Al2Ga5Sb7 [I-4m2] was studied in PET-MAD-S 1.6+D3(BJ) (machine-learned potential), where its cell volume per atom equals 28.6 A^3/atom.
Within DFT (PBEsol), Cu3AsS4 [Amm2] (remark: doubtful: it relaxed to a cell whose proportions differ from the given one's by over 8%) is found to have a cell volume per atom of 18.1 A^3/atom. In experiments on Cu3AsS4 (Pmn21), the volume is 18.37 Å³/atom (diffraction).
Rb2Al2Se3S [P1] (at 4 GPa) was studied in HSE06 hybrid DFT, where its cell volume per atom equals 26.6 A^3/atom.
Within r2SCAN+rVV10, Mo2Ag2O7 [P-1] (-1% biaxial strain in the (100) plane) is found to have a cell volume per atom of 13.0 A^3/atom. In the lab, unstrained Mo2Ag2O7 (P-1) shows a volume of 13.37 Å³/atom (diffraction).
Within r2SCAN meta-GGA, RuZr4Si4 [C2/m] is found to have a cell volume per atom of 17.2 A^3/atom.
Within MACE-MPA-0 (machine-learned potential), YO2 [P42/mnm] is found to have a cell volume per atom of 16.5 A^3/atom. When YO2 (P21/c) is measured, the volume is 17.16 Å³/atom (diffraction).
TiZr3O8 [I-42m] (+0.8% biaxial strain in the (001) plane) was studied in rigid-ion Morse (force field), where its cell volume per atom equals 11.3 A^3/atom.
Within DFT (PBEsol), HgAgRbTe2 [I-4m2] is found to have a cell volume per atom of 30.9 A^3/atom.
ScNaTe2 [R-3m] was studied in LAK, where its cell volume per atom equals 30.0 A^3/atom.
Sn3Mg2O8 [C2/m] was studied in r2SCAN meta-GGA, where its cell volume per atom equals 12.4 A^3/atom.
C8H8OS2 [P-1] was studied in rVV10, where its cell volume per atom equals 10.2 A^3/atom. In experiments on it, the volume is 10.56 Å³/atom (123 K, diffraction).
Al2SiSe [R-3m] was studied in r2SCAN meta-GGA, where its cell volume per atom equals 18.4 A^3/atom.